First-principles data

Calculations on TiNb (Cmmm) with DFT-PBEsol yield a mean atomic volume of 17 Å^3/atom. With DFT-r2SCAN, we obtain for Y₃Sc₂InN₆ (C2/m) (+3.6% [010] uniaxial strain) a mean atomic volume of 14 Å^3/atom. Calculations on SrTl2O2 (R-3m) with DFT (LDA) yield a mean atomic volume of 19 Å^3/atom. In experiments on SrBr2 (P4/n), the volume is 32.08 Å³/atom (diffraction). With PET-OMAD-S (machine-learned potential), we obtain for fluorite-type strontium bromide a mean atomic volume of 32 Å^3/atom. Calculations on Nb₃Ru₆MnFe₂ (Immm) with PET-OMat-S (machine-learned potential) yield a mean atomic volume of 15 Å^3/atom. With DFT-PBEsol, we obtain for Ca₃MgAsSe₂Cl (Immm) a mean atomic volume of 24 Å^3/atom. Calculations on BaCaAg2Sn2 (Imm2) (-1.5% biaxial strain in the (100) plane) with MACE-MPA-0 (machine-learned potential) yield a mean atomic volume of 28 Å^3/atom. Calculations on Hf₃NbCN₃ (Pmmm) with HSEsol yield a mean atomic volume of 11 Å^3/atom.